Na₂TlGdO₄ (Fmmm, no. 69) was studied in r²SCAN with spin–orbit coupling, where its magnetic anisotropy constant equals 0.15 MJ/m³ and its magnetic anisotropy energy equals 0.10 meV per magnetic atom.
LiFeSi₂O₆ pyroxene (C2/c, no. 15) was studied in r²SCAN with spin–orbit coupling, where its magnetic anisotropy constant equals 0.19 MJ/m³ and its magnetic anisotropy energy equals 0.12 meV per magnetic atom.
Ni₅Pt₆ (P2/m, no. 10) was studied in r²SCAN with spin–orbit coupling, where its magnetic anisotropy constant equals 5.46 MJ/m³, its magnetic anisotropy energy equals 1.0 meV per magnetic atom, its magnetic anisotropy field equals 26 T, its magnetic hardness parameter equals 5.01 and its bound on the energy product equals 54 kJ/m³.
Zr₂Co (I4/mcm, no. 140) was studied in r²SCAN with spin–orbit coupling, where its magnetic anisotropy constant equals 0.056 MJ/m³ and its magnetic anisotropy energy equals 0.019 meV per magnetic atom.
Within r²SCAN with spin–orbit coupling, CrCo₅Al₄ (P4/mmm, no. 123) is found to have a magnetic anisotropy constant of -0.060 MJ/m³ and a magnetic anisotropy energy of -0.014 meV per magnetic atom.
Within r²SCAN with spin–orbit coupling, Ti₄Cr₉ (R3̄m, no. 166) is found to have a magnetic anisotropy constant of 0.025 MJ/m³ and a magnetic anisotropy energy of 0.0090 meV per magnetic atom.
ordered Hf₁.₅Ti₁.₅In (Pmmm, no. 47) was studied in r²SCAN with spin–orbit coupling, where its magnetic anisotropy constant equals 0.66 MJ/m³, its magnetic anisotropy energy equals 0.22 meV per magnetic atom and its spin magnetisation equals 0.05 T.
ScMn2 (Cmcm) was studied in r²SCAN with spin–orbit coupling, where its magnetic anisotropy constant equals 0.27 MJ/m³ and its magnetic anisotropy energy equals 0.042 meV per magnetic atom.
Fe₄CoRh₃ (P4/mmm, no. 123) was studied in r²SCAN with spin–orbit coupling, where its magnetic anisotropy constant equals -0.023 MJ/m³ and its magnetic anisotropy energy equals -0.0030 meV per magnetic atom.
Within r²SCAN with spin–orbit coupling, Mg3Co7B2 (R-3m) is found to have a magnetic anisotropy constant of -0.31 MJ/m³ and a magnetic anisotropy energy of -0.040 meV per magnetic atom.
Within r²SCAN with spin–orbit coupling, NiRh₄CuAl₂ (P4/mmm, no. 123) is found to have a magnetic anisotropy constant of -0.39 MJ/m³ and a magnetic anisotropy energy of -0.25 meV per magnetic atom.
Within r²SCAN with spin–orbit coupling, Mg₂Fe₃Sb (R3̄m, no. 166) is found to have a magnetic anisotropy constant of -2.06 MJ/m³ and a magnetic anisotropy energy of -0.42 meV per magnetic atom.
Rb3MoCl6 (P-31c) was studied in r²SCAN with spin–orbit coupling, where its magnetic anisotropy constant equals 0.0028 MJ/m³ and its magnetic anisotropy energy equals 0.0061 meV per magnetic atom.
Within r²SCAN with spin–orbit coupling, TiMnCo2Ir2In2 (P-4m2) is found to have a magnetic anisotropy constant of 2.31 MJ/m³, a magnetic anisotropy energy of 0.57 meV per magnetic atom, a magnetic anisotropy field of 11 T, a magnetic hardness parameter of 3.13 and a bound on the energy product of 59 kJ/m³.
Within r²SCAN with spin–orbit coupling, Fe5B2P (I4/mcm) is found to have a magnetic anisotropy constant of -0.073 MJ/m³ and a magnetic anisotropy energy of -0.0071 meV per magnetic atom. In the lab, Fe5B2P (I4/mcm) shows a magnetic anisotropy constant of 0.38 MJ/m³ (at room temperature, on a single crystal).
ZrMnAs (I4/mmm, no. 139) was studied in r²SCAN with spin–orbit coupling, where its magnetic anisotropy constant equals 0.0041 MJ/m³ and its magnetic anisotropy energy equals 0.0013 meV per magnetic atom.
Fe₂Ni₅Al (I4/mmm, no. 139) was studied in r²SCAN with spin–orbit coupling, where its magnetic anisotropy constant equals -0.28 MJ/m³ and its magnetic anisotropy energy equals -0.026 meV per magnetic atom.
Within r²SCAN with spin–orbit coupling, CrNiRhIr (Pmm2) is found to have a magnetic anisotropy constant of 1.60 MJ/m³ and a magnetic anisotropy energy of 0.26 meV per magnetic atom.
EuAl₂Si₂O₈ (P3̄, no. 147) was studied in r²SCAN with spin–orbit coupling, where its magnetic anisotropy constant equals -0.060 MJ/m³ and its magnetic anisotropy energy equals -0.066 meV per magnetic atom.
HfMn₂Pt₉ (P4/mmm, no. 123) was studied in r²SCAN with spin–orbit coupling, where its magnetic anisotropy constant equals 0.46 MJ/m³ and its magnetic anisotropy energy equals 0.26 meV per magnetic atom.
Within r²SCAN with spin–orbit coupling, V₂GeN (R3̄m, no. 166) is found to have a magnetic anisotropy constant of -0.089 MJ/m³ and a magnetic anisotropy energy of -0.013 meV per magnetic atom.
Within r²SCAN with spin–orbit coupling, ScCoP (Pnma, no. 62) is found to have a magnetic anisotropy constant of 0.036 MJ/m³ and a magnetic anisotropy field of 0.36 T.
TiCrMn (Imma) was studied in r²SCAN with spin–orbit coupling, where its magnetic anisotropy constant equals 0.22 MJ/m³, its magnetic anisotropy energy equals 0.027 meV per magnetic atom, its magnetic anisotropy field equals 2.2 T, its magnetic hardness parameter equals 2.07 and its bound on the energy product equals 13 kJ/m³.
Within r²SCAN with spin–orbit coupling, FeZr3F15 (R-3c) is found to have a magnetic anisotropy constant of -0.0051 MJ/m³ and a magnetic anisotropy energy of -0.0072 meV per magnetic atom.